First-principles data

Crystal	Space group	Functional	Magnetization M [μB per atom]	measured
Ce$_{3}$Co$_{11}$B$_{4}$	P6/mmm, hexagonal	r2SCAN meta-GGA	0.41	saturation moment per atom = 0.271 μB (20 K, neutron diffraction)
Ca2EuSbBr3	P4/mmm	r2SCAN+rVV10	0.00	-
YCoNiGe2	I-4m2	r2SCAN meta-GGA	0.29	-
C$_{18}$H$_{26}$N$_{4}$NiO$_{4}$	P$\bar{1}$, triclinic	r2SCAN+rVV10	0.04	-
Mg$_{2}$MnVN$_{4}$	Pmn2$_{1}$, orthorhombic	r2SCAN meta-GGA	0.00	-
delafossite AgFeO2	R-3m	r2SCAN+U	0.00	-
Gd$_{4}$OsCl$_{4}$	C2/c, monoclinic	r2SCAN+rVV10	0.00	-
CrTa$_{3}$S$_{6}$	P6$_{3}$22, hexagonal	r2SCAN meta-GGA	0.30	saturation moment per atom = 0.28 μB (magnetometry)
strontium copper borate	I$\bar{4}$2m, tetragonal	r2SCAN+U	0.00	-
Ti$_{10}$GeBi$_{6}$	P$\bar{3}$1m, trigonal	r2SCAN meta-GGA	0.03	-
Rb$_{2}$TlNi$_{3}$F$_{12}$	R$\bar{3}$m, rhombohedral	r2SCAN+U	0.00	-
Ca$_{2}$MnPd$_{3}$Sb$_{4}$	P$\bar{4}$m2, tetragonal	r2SCAN meta-GGA	0.39	-
Rb$_{2}$FeBr$_{4}$	P$\bar{1}$, triclinic	r2SCAN+U+rVV10	0.00	-
W$_{3}$O$_{6}$(P$_{2}$O$_{7}$)	P2$_{1}$/m, monoclinic	r2SCAN+U	0.05	-
(NH$_{4}$)$_{2}$Cu$_{2}$P$_{6}$O$_{18}$·8H$_{2}$O	P$\bar{1}$, triclinic	r2SCAN+rVV10	0.02	-
Na$_{3}$Bi$_{2}$NpSe$_{6}$	C2/m, monoclinic	r2SCAN+rVV10	0.00	-
LiPbNpCl6	P-31c	r2SCAN+U	0.44	-
CeAuSiH	P$\bar{3}$m1, trigonal	r2SCAN meta-GGA	0.00	-
TiVAl	P6$_{3}$/mmc, hexagonal	r2SCAN meta-GGA	0.00	-
Co2Sc2O7	I41/a	r2SCAN+U	0.00	-
FePt2Zr	I4/mmm	r2SCAN meta-GGA	0.69	-
Zr$_{6}$Cu$_{5}$Zn	Immm, orthorhombic	r2SCAN meta-GGA	0.36	-
La2GdSbO7	Imma	r2SCAN meta-GGA	0.00	-
MnPd$_{4}$Au	C2/m, monoclinic	r2SCAN meta-GGA	0.00	-
C$_{16}$H$_{11}$MnN$_{4}$O$_{3}$	P$\bar{1}$, triclinic	r2SCAN+rVV10	0.00	-
Ce$_{2}$CuScS$_{5}$	Cmc2$_{1}$, orthorhombic	r2SCAN meta-GGA	0.11	-
Ba5Ag2P	C2/c	r2SCAN meta-GGA	0.00	-
Ti6Co2Pd	Immm	r2SCAN meta-GGA	0.00	-
MnFe	P4/mmm, tetragonal	r2SCAN meta-GGA	1.25	-
Th$_{3}$NpN$_{6}$	R$\bar{3}$, rhombohedral	r2SCAN meta-GGA	0.00	-
Mn$_{2}$Fe$_{3}$Ti(PO$_{4}$)$_{6}$	P1, triclinic	r2SCAN+U	0.39	-
Zr3Ir	I-42m	r2SCAN meta-GGA	0.06	-